Computed values

With GGA-PBEsol, we obtain for TiHf2SiO8 (I-4m2, no. 119) (+2.4% uniaxial strain along [110]) a unit-cell edge length a of 6.680 angstrom, a cell length c of 6.125 angstrom, a crystallographic density Dx of 6.820 g/cc, an average nearest-neighbor distance of 1.779 angstrom, a maximum distance from Hf to its first-shell neighbors of 2.325 angstrom and a mean strain normal to the load axis of -0.877 %.
With PBE+U, we obtain for Ca3NiTiO6 (R-3c) a calculated k-mesh bandgap (can be wider than the actual bandgap, values under 0.1 eV given as 0) of 3.20 eV.
With GGA-PBE, we obtain for AlGaIn2N4 (Ama2, no. 40) a volume per atom of 13.5 Å³/atom.
Calculations on Co8W2NbTi (P3m1, no. 156) (+1.5% biaxial strain in the (11-20) plane) with GGA-PBEsol yield a (11-20) out-of-plane strain of -1.080 %.
Calculations on Ga2Al2N3P (P3m1) with PET-OMat-S (machine-learned potential) yield a lowest Γ-point phonon frequency excluding acoustic modes (imaginary reported as negative) of 84.36 1/cm.
Calculations on diindium trioxide (P3_121, no. 152) with r2SCAN+rVV10 (remark: doubtful) yield a hole effective mass (harmonic mean over directions) of 1.976 m_e.
Calculations on scandium oxysulphide (I4/mmm, no. 139) with MACE-MPA-0 (machine-learned potential) (remark: without LO-TO splitting) yield a highest phonon wavenumber at q = 0 (without LO–TO splitting) of 578 1/cm.
With PBEsol+U, we obtain for titanium(IV) oxide (P3_221, no. 154) (+1.6% uniaxial strain along [1-100]) an average electron effective mass of 1.40 m_e. Measurements on unstrained TiO2 (anatase, I41/amd) find an electron mass of 1 m_e (smallest effective mass, slightly oxygen-deficient).
Calculations on wurtzite manganese monotelluride (at 3 GPa) with GGA-PBE yield a calculated electronic band gap of 0.00 eV. In the lab, MnTe (P63mc) shows a band gap of 2.5 eV (film, 100 nm, Tauc plot from transmittance and reflectance).
With PW91, we obtain for Zn3CdSe3Te (Cm, no. 8) (-2.4% uniaxial strain along [010]) a calculated minimum direct band gap of 0.235 eV.
With PET-MAD-S 1.6 (machine-learned potential), we obtain for Nb2AsP (Cm, no. 8) (-3% uniaxial strain along [100]) a volume per atom of 16.5 Å³/atom.
Calculations on a 2D slab of Al2SeS (on the lattice of Ga2SeS) with GGA-PBE (remark: doubtful) yield an E_vac − E_CBM of 4.01 eV.